Calculated properties

r2SCAN+SOC run on strontium diazenide (C2/c) finished: density of electronic states g(E) within roughly 0.2 eV on either side of the Fermi level = 0.456 states/eV per atom
HSE12 run on HfNbCN (R3m) finished: density of electronic states g(E) within roughly 0.2 eV on either side of the Fermi level = 0.262 states/eV per atom, average band velocity magnitude at E_F = 8.056 10⁵ m/s
r²SCAN run on RuRhPtAl3 (Amm2), +3% (001) biaxial strain, out-of-plane dimension fixed finished: density of electronic states g(E) within roughly 0.2 eV on either side of the Fermi level = 0.227 states/eV per atom, elastic strain energy = 34.78 meV atom⁻¹, mean in-plane normal stress in the tension-positive convention = 12.71 GPa
r²SCAN run on NbAuAl (P-6m2) finished: density of electronic states g(E) within roughly 0.2 eV on either side of the Fermi level = 0.597 states/eV per atom, average band velocity magnitude at E_F = 2.888 10⁵ m/s, Drude plasma energy ħω_p averaged over directions = 3.034 eV, free-carrier plasma energy in the ab plane = 3.149 eV, c-axis unscreened plasma energy = 2.789 eV, (ρλ)_avg over directions = 16.82 10⁻¹⁶ Ω m²
WC run on ScMnRhPt (F-43m) finished: density of electronic states g(E) within roughly 0.2 eV on either side of the Fermi level = 0.471 states/eV per atom, average band velocity magnitude at E_F = 4.359 10⁵ m/s, electron spin polarization in an energy window around E_F = -25.13 %, maximum local spin moment = 3.909 μ_B
r²SCAN run on La2RhSe (R-3m) finished: density of electronic states g(E) within roughly 0.2 eV on either side of the Fermi level = 0.610 states/eV per atom, average band velocity magnitude at E_F = 4.064 10⁵ m/s, Drude plasma energy ħω_p averaged over directions = 3.564 eV, free-carrier plasma energy in the ab plane = 3.496 eV, c-axis unscreened plasma energy = 3.695 eV, (ρλ)_avg over directions = 18.49 10⁻¹⁶ Ω m²
HSE03 run on MgScTiCSn (Pmmm), +1.5% uniaxial strain along [010] finished: density of electronic states g(E) within roughly 0.2 eV on either side of the Fermi level = 0.450 states/eV per atom, elastic strain energy = 2.057 meV atom⁻¹, applied uniaxial stress (σ > 0 for tension) = 2.601 GPa
HSEsol run on VMn3 (Pm-3m) finished: density of electronic states g(E) within roughly 0.2 eV on either side of the Fermi level = 0.677 states/eV per atom, average band velocity magnitude at E_F = 5.175 10⁵ m/s
r2SCAN+SOC run on Ag3BiS4 (I-42m), on the lattice of Ag3BiSe4 finished: density of electronic states g(E) within roughly 0.2 eV on either side of the Fermi level = 0.407 states/eV per atom
PBEsol run on B2 MnPd (Pm-3m), +1.2% biaxial strain in the (001) plane (remark: not the ground state) finished: density of electronic states g(E) within roughly 0.2 eV on either side of the Fermi level = 0.520 states/eV per atom, electron spin polarization in an energy window around E_F = -51.04 %, maximum local spin moment = 3.955 μ_B, mean in-plane normal stress in the tension-positive convention = -1.214 GPa; vs observed: unstrained MnPd (P4/mmm): ordered moment = 4.4 μB (for Mn, neutron diffraction)
r²SCAN run on ScTiRh (P-62m) finished: density of electronic states g(E) within roughly 0.2 eV on either side of the Fermi level = 1.150 states/eV per atom
r²SCAN run on HfTaNb2C2 (P3m1), at the lattice parameters of TiTaNb2C2 finished: density of electronic states g(E) within roughly 0.2 eV on either side of the Fermi level = 0.538 states/eV per atom, Drude plasma energy ħω_p averaged over directions = 3.403 eV, free-carrier plasma energy in the ab plane = 3.480 eV, c-axis unscreened plasma energy = 3.244 eV, (ρλ)_avg over directions = 15.34 10⁻¹⁶ Ω m², in-plane ρ_0 × λ (⊥ c) = 14.91 10⁻¹⁶ Ω m²
optPBE-vdW run on ScPt2Ni (P4/mmm) finished: density of electronic states g(E) within roughly 0.2 eV on either side of the Fermi level = 0.791 states/eV per atom, average band velocity magnitude at E_F = 2.990 10⁵ m/s, electron spin polarization in an energy window around E_F = -34.94 %, Voigt–Reuss–Hill shear modulus = 82.27 GPa, E_VRH = 213.6 GPa, single-crystal elastic constant C11 = 256.5 GPa
r²SCAN run on Ti3In (I4/mmm), +1% axial strain in the [001] direction finished: density of electronic states g(E) within roughly 0.2 eV on either side of the Fermi level = 0.801 states/eV per atom, average band velocity magnitude at E_F = 2.738 10⁵ m/s, elastic strain energy = 0.670 meV atom⁻¹, applied uniaxial stress (σ > 0 for tension) = 1.217 GPa
SCAN run on Si3Al5 (Cmmm) (remark: doubtful) finished: density of electronic states g(E) within roughly 0.2 eV on either side of the Fermi level = 0.384 states/eV per atom
MS2 run on iron(II) telluride (Fm-3m) (remark: not the ground state) finished: density of electronic states g(E) within roughly 0.2 eV on either side of the Fermi level = 2.302 states/eV per atom, average band velocity magnitude at E_F = 2.077 10⁵ m/s, electron spin polarization in an energy window around E_F = -80.33 %, maximum local spin moment = 2.698 μ_B; vs observed: FeTe (P4/nmm): ordered moment = 2.3 μB (for Fe, approximate)
PBEsol run on Heusler MnCo2Si (Fm-3m), +1% (001) biaxial strain finished: density of electronic states g(E) within roughly 0.2 eV on either side of the Fermi level = 0.310 states/eV per atom, average band velocity magnitude at E_F = 5.030 10⁵ m/s, electron spin polarization in an energy window around E_F = 98.21 %, maximum local spin moment = 2.924 μ_B, elastic strain energy = 2.015 meV atom⁻¹, mean in-plane normal stress in the tension-positive convention = 3.107 GPa; vs observed: unstrained MnCo2Si (L21, Fm-3m): ordered moment = 3.6 μB (for Mn)
r²SCAN run on titanium aluminide (Pmma) finished: density of electronic states g(E) within roughly 0.2 eV on either side of the Fermi level = 0.915 states/eV per atom, average band velocity magnitude at E_F = 2.359 10⁵ m/s, Voigt–Reuss–Hill shear modulus = 70.89 GPa, E_VRH = 178.1 GPa, Poisson's ratio (Hill) = 0.256, polycrystalline longitudinal sound velocity = 7.464 km/s; vs observed: TiAl (P4/mmm): shear modulus = 66 GPa; TiAl (γ, P4/mmm): Young's modulus = 170 GPa (approximate value), Poisson's ratio = 0.238
HSE06 run on Ca3Ag2Ge (P4/mmm) finished: density of electronic states g(E) within roughly 0.2 eV on either side of the Fermi level = 0.412 states/eV per atom
LDA run on iridium finished: density of electronic states g(E) within roughly 0.2 eV on either side of the Fermi level = 0.910 states/eV per atom, average band velocity magnitude at E_F = 7.952 10⁵ m/s, Drude plasma energy ħω_p averaged over directions = 10.79 eV, (ρλ)_avg over directions = 3.671 10⁻¹⁶ Ω m²; vs observed: Ir (Fm-3m): product of resistivity and mean free path = 3.8 10⁻¹⁶ Ω m² (film, 295 K, by Fuchs' model, Fuchs-Sondheimer fit of resistivity against thickness)
HSE06 run on Y2ZnIn (Fm-3m), +0.5% (110) biaxial strain finished: density of electronic states g(E) within roughly 0.2 eV on either side of the Fermi level = 0.522 states/eV per atom, average band velocity magnitude at E_F = 4.641 10⁵ m/s, elastic strain energy = 0.484 meV atom⁻¹, mean in-plane normal stress in the tension-positive convention = 0.654 GPa
LDA (VWN) run on HfZr3Ag2 (P4mm) finished: density of electronic states g(E) within roughly 0.2 eV on either side of the Fermi level = 0.635 states/eV per atom
HSE06 run on Pt7Ni2 (P-31m), +0.8% (11-20) biaxial strain finished: density of electronic states g(E) within roughly 0.2 eV on either side of the Fermi level = 0.506 states/eV per atom, electron spin polarization in an energy window around E_F = -10.95 %, maximum local spin moment = 1.492 μ_B, elastic strain energy = 1.890 meV atom⁻¹, mean in-plane normal stress in the tension-positive convention = 2.675 GPa
revTPSS run on Ag2CdPbTe4 (I-42m) finished: density of electronic states g(E) within roughly 0.2 eV on either side of the Fermi level = 0.244 states/eV per atom